Calculated properties

At the DFT-HSE06 level, Ga₅As₂Sb₃ (Cm) shows a calculated band gap of 0.74 eV.

According to MACE-MPA-0 (machine-learned potential), MnFe₂CoPt₂ (P4mm) has a lowest optical phonon at the zone centre (negative if imaginary) of 64.77 cm⁻¹.

At the HSEsol level, the CaLaCuTe₃(001) surface (P2₁/m) (film thickness 9.6 Å) shows an ionization energy of 5.19 eV.

According to r2SCAN+D4, an arsenic substitutional on nitrogen (As_N) (site 2 of 4) in In₂AlN₃ (R3) (site fraction 1/24) has a substitution energy of 2.96 eV.

According to DFT-HSE06, In substituting for Sc (site 2 of 2) in Sc6SiSe3S2 (C2/m) (1 in 18) has a density of states within about 0.4 eV of the Fermi level of 0.344 states/eV per atom.

At the DFT-HSE06 level, C substituting for Ge (site 8 of 8) in Sn3Ge8Si (Cm) (1 in 24) (remark: doubtful: it includes the strain energy of another functional's geometry) shows a substitution energy of 3.27 eV.

According to DFT-r2SCAN, a lead substitutional on germanium (Pb_Ge) (4-fold site) in YPt₂Ge₂ (Cmme) (site fraction 1/12) (remark: doubtful: it relaxed to a cell whose proportions differ from the given one's by over 8%) has a density of states within about 0.4 eV of the Fermi level of 0.468 states/eV per atom.

Measurements on Co2B (I4/mcm) find a saturation moment per atom of 0.5222 μB (single crystal, easy-axis spontaneous magnetization from Arrott-Belov plots). At the DFT-r2SCAN level, dicobalt boride (Co₂B) (I4/mmm) shows a net moment of 0.70 μB/atom.

According to DFT-r2SCAN, a neutral Ti-on-Al antisite in Ti5Ru4Al (P4/mmm) (40-atom cell) has a density of states within about 0.4 eV of the Fermi level of 0.426 states/eV per atom.

According to DFT-HSE06, a nickel substitutional on aluminum (Ni_Al) in Cu2Sb-type manganese aluminum germanide (site fraction 1/8) (remark: doubtful) has a substitution energy of -0.22 eV.

At the DFT-PBEsol level, a cadmium substitutional on gallium (Cd_Ga) in Ti₃Zn₂Ga (C2/m) (site fraction 1/6) shows a substitution energy of 1.28 eV.

At the r2SCAN+D3(BJ) level, TiVO4 (C2221) shows a calculated band gap of 0.00 eV.

According to DFT (LDA), Al4AsP3 (Pm-3m) (remark: doubtful) has a density of states within about 0.4 eV of the Fermi level of 0.359 states/eV per atom.

At the PET-OMat-S (machine-learned potential) level, Ag₂Al₆As₃PTe₄ (Fmm2) shows an energy of formation of -0.41 eV/atom.

According to DFT-r2SCAN, a neutral zirconium vacancy (V_Zr) in CaZr₂Zn₆ (P6/mmm) (27-site supercell, all Δμ = 0 relative to the elemental phases) (remark: doubtful: the cell's symmetry or starting geometry may have kept it from a lower structure) has a defect formation energy of 3.03 eV.

According to DFT-PBEsol, the Ag₃Cu(112̄0) surface (R3̄m) (film thickness 5.6 Å) has a calculated band gap of 0.00 eV.

According to DFT (LDA), MgScRh₄ (F4̄3m) has a density of states within about 0.4 eV of the Fermi level of 0.891 states/eV per atom.

According to DFT-r2SCAN, Ta₂WVS₈ (P3m1) has a density of states within about 0.4 eV of the Fermi level of 0.308 states/eV per atom, a spin polarisation near the Fermi level of -25.73 % and a largest spin moment on one atom of 1.003 μB.

According to r2SCAN+SOC, the Ti₂GaC(112̄0) surface (R3̄m) (film thickness 9.1 Å) has a surface energy of 2.56 J/m2.

At the DFT-r2SCAN level, a zinc substitutional on indium (Zn_In) in InAlBi₂ (I4̄2d) (site fraction 1/8) shows a lattice constant a of 6.518 Å, a lattice constant c of 13.08 Å, a mean distance from the doped site to its 4 nearest neighbours of 2.735 Å and a change in volume per atom of -1.448 %.

At the DFT-HSE06 level, Li2AgAsSe4 (I-42m) shows an energy of formation of -0.61 eV/atom.

At the DFT (LDA) level, zirconium titanate (ZrTiO₄) (Pmc2₁) shows a median energy of the optical transitions of 6.574 eV.

According to DFT-r2SCAN, Hf₄Ir₃RhAs₄ (P4̄3m) has a shear modulus (Hill average) of 64.50 GPa, a Young's modulus (Hill average) of 172.2 GPa, an energy of mixing from HfRhAs and HfIrAs in the F-43m structure of 0.548 meV/atom, a Poisson's ratio (Hill average) of 0.335, a longitudinal speed of sound in a polycrystal of 4.552 km/s and a transverse speed of sound in a polycrystal of 2.269 km/s.

According to BEEF-vdW, a neutral silver vacancy (V_Ag) in Pt₃Ag₂ (R3̄m) (35-site supercell, μ_Pt at the Pt-rich limit) (remark: doubtful: it includes the strain energy of another functional's geometry) has a defect formation energy of 0.51 eV.